Computed values

rhombohedral potassium lutetium sulfide [R-3m], neutral interstitial S, supercell of 28 atoms by HSE06@PBE → calculated widest gap in the density of states around E_F 3.538 eV, calculated E_gap (HOMO-LUMO) 3.538 eV; vs measured: KLuS2 (R-3m): optical gap 4.03 eV (at room temperature, by photoluminescence excitation, on Eu-doped single-crystalline platelets)
(110) rock-salt zirconium nitride surface [Fm-3m], 6.5 Å thick by GGA-PBE → workfunction 2.99 eV; vs measured: ZrN (Fm-3m): work function 3.9 eV
RhCo [R-3m], (10-10) surface, 6.1 Å film by GGA-PBE → mean NN distance 2.505 Å, z_max − z_min of the slab's atomic positions 5.197 Å, shortest nearest-neighbor distance 2.412 Å
(101) tetragonal cupric oxide surface [P4_2/mmc], 10.1 Å thick by GGA-PBEsol → workfunction 5.43 eV; vs measured: CuO (tenorite, C2/c): work function 5.3 eV
SnGeC2Si8 [Cm] by r²SCAN → D(E) averaged from about 0.4 eV below to about 0.4 eV above E_F 0.137 states/eV per atom, Γ-point frequency of the computational cell's topmost phonon branch 679.6 1/cm
rhombohedral ordered In0.5Ga0.5Te [R-3m], In-site Zn, 1/7 substitution by r²SCAN (remark: doubtful: it includes the strain energy of another functional's geometry) → substitutional energy 0.26 eV
(100) tetragonal AuCuBi surface [P4/nmm], 6.3 Å thick by MACE-MPA-0 (machine-learned potential) → surface energy γ 0.61 J/m2
(11-20) rhombohedral TiCrC2 surface [R-3m], 4.4 Å thick by GGA-PBEsol (remark: doubtful) → surface energy γ 3.24 J/m2